Calculated properties

Calculations on the (10$\bar{1}$0) surface of lonsdaleite (carbon) [P6$_{3}$/mmc, No. 194] (hydrogen-terminated film, 8.7 Å thick) with PBEsol yield an ionization potential of 3.03 eV.

Calculations on the (11-20) surface of RhCo [P-6m2] (5.2 Å film) with PBEsol yield a magnetic moment per atom of 1.41 μB/atom.

Calculations on a platinum-on-lithium substitution in rock-salt lithium chloride [Fm$\bar{3}$m, No. 225] (sublattice concentration 1/16) with PBEsol yield a theoretical largest gap near E$_{F}$ of 1.599 eV and a theoretical ε(lowest unoccupied) − ε(highest occupied) of 0.604 eV. Measurements on undoped LiCl (Fm-3m) find a band gap of 9.4 eV.

With PBEsol, we obtain for the (11$\bar{2}$0) surface of ZnSiN$_{2}$ (zinc silicon nitride) [P3m1, No. 156] (6.1 Å thick film) a conduction band minimum below the vacuum level of 4.12 eV.